Simulation summary

Q: What does PET-OMat-S (machine-learned potential) give for ScZnIn2 (space group P4/mmm)?
A: The bulk modulus B is 62 GPa.

Q: What does PET-MAD-S 1.6 (machine-learned potential) give for calcite (calcium carbonate) ((10-10) biaxial strain, ε = +0.75%)?
A: The average lattice thermal conductivity at 300 K is 3.435 W m-1 K-1, the κ_L perpendicular to c at 300 K is 3.352 W m-1 K-1, the c-axis lattice thermal conductivity at 300 K is 3.602 W m-1 K-1 and the average lattice thermal conductivity of the isotopically pure crystal at 300 K is 3.455 W m-1 K-1.
Measurements on unstrained CaCO3 (R-3c) find a thermal conductivity of 3.7 W/(m K) (along c, 295 K, laser-flash diffusivity times literature heat capacity and density). Measurements on unstrained CaCO3 (calcite, R-3c) find a thermal conductivity of 3.6 W/(m K) and a thermal conductivity of 4.646 W/(m K) (in the basal plane, 298 K).

Task: estimate the r2SCAN+SOC result for IrPd3Zn4 (space group P4/mmm).
Answer: atomic volume 14 Å^3/atom

Task: estimate the rev-vdW-DF2 result for FePd2Rh (space group I-4m2) (pressurized to 4 GPa).
Answer: total magnetic moment per atom 0.9 μB per atom

Q: What does rev-vdW-DF2 give for HfZrLi2 (space group P4mm)?
A: The atomic volume is 22 Å^3/atom.

Task: estimate the PBEsol result for Al4AsN3 (space group Pmm2) (remark: without LO-TO splitting).
Answer: highest phonon wavenumber at q = 0 (without LO–TO splitting) 687 cm^-1

Q: What does HSE06+D3(BJ) give for selenium tetrafluoride (space group P21) (pressurized to 0.5 GPa) (remark: doubtful: it relaxed to a cell whose proportions differ from the given one's by over 8%)?
A: The lowest ω_opt(Γ) (< 0 if imaginary) is 31.06 cm^-1.

Task: estimate the HSE06 result for In4PSb3 (space group R3m).
Answer: E_form -0.2 eV atom⁻¹

Task: estimate the r²SCAN result for HfPtSi (space group F-43m) (pressurized to 2.5 GPa).
Answer: lowest ω_opt(Γ) (< 0 if imaginary) 188.3 cm^-1, average lattice thermal conductivity at 300 K 25.43 W m-1 K-1 and average lattice thermal conductivity of the isotopically pure crystal at 300 K 26.44 W m-1 K-1

Task: estimate the LDA result for Br6InRh (space group C2) (remark: doubtful).
Answer: electron effective mass m* 1.47 mₑ

Task: estimate the HSE12s result for C3Si5 (space group R3m) (under uniaxial strain of +2% in the [0001] direction).
Answer: atomic volume 12 Å^3/atom

Task: estimate the PBEsol result for Ra2SrCaBr8 (space group C2/m) (remark: doubtful).
Answer: hole effective mass m_h* harmonically averaged over directions 1.015 mₑ

Q: What does r²SCAN give for LaCoPoO6 (space group P312) (+3% biaxial strain in the (0001) plane)?
A: The lattice parameter a is 5.346 Å, the cell length c is 5.083 Å, the volumetric mass density is 6.637 g cm⁻³, the ⟨d_NN⟩ is 2.000 Å, the minimum first-shell coordination distance d_min of La is 2.464 Å and the longest La–neighbour distance in the first coordination sphere is 2.464 Å.

Q: What does WC give for Pb5Si3 (space group Cm)?
A: The density of states N(E) averaged over approximately E_F ± 0.2 eV is 0.175 states/eV per atom.

Task: estimate the PBEsol result for AlIn3O4 (space group Amm2).
Answer: polycrystalline shear modulus in the Voigt-Reuss-Hill approximation 25.47 GPa, isotropic Young's modulus in the Voigt–Reuss–Hill (VRH) scheme 70.19 GPa, frequency of the highest optical mode at Γ in the computed cell 634.2 cm^-1, ΔH_mix relative to InO (I4/mmm) and AlO (I4/mmm) -19.44 meV/atom, ν_VRH 0.378 and v_L (polycrystal) 4.902 km s⁻¹

Task: estimate the HSE06 result for GaN6Sc5 (space group P2/m).
Answer: calculated minimum direct band gap 1.353 eV

Task: estimate the HSE06 result for Re3Si (space group Pm-3n).
Answer: atomic volume 14 Å^3/atom

Task: estimate the r²SCAN result for AsInN2Ti4 (space group P-6m2).
Answer: phonon-limited basal-plane resistivity at 300 K 42.87 μΩ cm, phonon-limited resistivity along the c axis at 300 K 49.83 μΩ cm, electron-phonon interaction constant lambda 0.332 and average distance an electron travels between collisions at 300 K 5.651 nm

Task: estimate the PET-OMAD-S (machine-learned potential) result for PdPt4 (space group R-3m).
Answer: lowest ω_opt(Γ) (< 0 if imaginary) 39.59 cm^-1

Q: What does r2SCAN+D3(BJ)-ATM give for Al7Lu2Mg (space group P-4m2) (remark: doubtful)?
A: The density of states N(E) averaged over approximately E_F ± 0.2 eV is 0.337 states/eV per atom.

Task: estimate the r²SCAN result for GeO5Sb2 (space group Cmc21).
Answer: electron effective mass m* 0.80 mₑ

Q: What does PBEsol give for LiTaTe2 (space group P63/mmc)?
A: The elastic stiffness c13 is 35.88 GPa, the elastic stiffness c33 is 78.20 GPa, the elastic stiffness c44 is 35.64 GPa, the ν_VRH is 0.233, the v_L (polycrystal) is 3.558 km s⁻¹ and the transverse elastic wave velocity in the polycrystal is 2.098 km s⁻¹.

Q: What does r2SCAN+D3(BJ) give for silver tetrachloroaurate (space group C2/c) ((001) biaxial strain, ε = +2%)?
A: The energy difference ΔE with respect to the unstrained lattice is 0.883 meV/atom and the mean in-plane stress (negative in compression) is 0.273 GPa.

Q: What does HISS give for ClCsF6 (space group R-3m) (under uniaxial strain of -1% in the [11-20] direction)?
A: The atomic volume is 19 Å^3/atom.

Task: estimate the r²SCAN result for Al5N2P2Sb (space group R3m) (+1.5% uniaxial strain along [11-20]).
Answer: atomic volume 17 Å^3/atom

Q: What does PBEsol give for BiInO8V2 (space group I-4m2)?
A: The orientationally averaged electronic relative permittivity ε_r,∞ is 5.593, the mean long-wavelength refractive index is 2.365 and the n_e − n_o is 0.244.

Task: estimate the SevenNet-l3i5 (machine-learned potential) result for AlFe4Si2V (space group R-3m) ((10-10) biaxial strain, ε = -0.75%) (remark: without LO-TO splitting).
Answer: highest phonon wavenumber at q = 0 (without LO–TO splitting) 360 cm^-1

Task: estimate the PET-OMat-S (machine-learned potential) result for YSc2GaN4 (space group Cmmm) (-1.6% biaxial strain in the (001) plane) (remark: without LO-TO splitting).
Answer: highest phonon wavenumber at q = 0 (without LO–TO splitting) 615 cm^-1

Q: What does rigid-ion Morse (force field) give for anatase-type tin dioxide (space group I41/amd)?
A: The frequency of the highest optical mode at Γ in the computed cell is 834.9 cm^-1.

Q: What does PBEsol give for IrPSe (space group P213)?
A: The bulk modulus B is 195 GPa.

Task: estimate the PET-MAD-S 1.6 (machine-learned potential) result for Mo4NbW (space group P3m1) (remark: without LO-TO splitting).
Answer: highest phonon wavenumber at q = 0 (without LO–TO splitting) 215 cm^-1

Q: What does GFN1-xTB (tight binding) give for AsIn4P3 (space group Pm-3m) (under uniaxial strain of -2% in the [110] direction)?
A: The lowest ω_opt(Γ) (< 0 if imaginary) is 30.19 cm^-1.